Computed values

Q: What does MACE-MPA-0 (machine-learned potential) give for Y3ZnGa3Ge2 (P-62m, No. 189)?
A: The ΔH_f is -0.64 eV atom⁻¹.

Q: What does HSE06 give for GeO2 (Cmc21)?
A: The calculated energy band gap is 5.18 eV.
In the lab, GeO2 (rutile, P42/mnm) shows a band gap of 4.68 eV.

Q: What does r2SCAN+rVV10+SOC give for zinc blende HgSe?
A: The atomic volume is 28.7 Å³/atom.
As measured, it has a volume of 28.07 Å³/atom (diffraction).

Task: estimate the PBEsol result for Ni3Pd (Fmmm, No. 69).
Answer: atomic volume 11.5 Å³/atom

Q: What does GAM give for Zr2AuAl3 (R-3m, No. 166)?
A: The atomic volume is 17.7 Å³/atom.

Q: What does HSE06 give for Cs2Li3At5 (C2/m) (+3.6% biaxial strain in the (100) plane)?
A: The calculated E_g (direct) is 3.712 eV, the total energy per atom referenced to zero strain is 4.243 meV/atom and the average in-plane normal stress (+ tensile, − compressive) is 0.443 GPa.

Q: What does PBEsol give for CoNi2Ga (P4/mmm, No. 123) (-3% uniaxial strain along [001], other dimensions held)?
A: The DOS within ~0.2 eV of E_F is 1.092 states/eV per atom, the Fermi-surface average of v_F is 2.088 10⁵ m/s, the DOS spin polarization near E_F is -67.19 %, the maximum spin magnetic moment on a single atom is 1.219 μ_B, the total energy per atom referenced to zero strain is 9.325 meV/atom and the uniaxial stress (tension positive) is -9.197 GPa.

Q: What does PBEsol give for RbPtO6I (P312, No. 149) (-1.6% biaxial strain in the (11-20) plane)?
A: The atomic volume is 16.2 Å³/atom.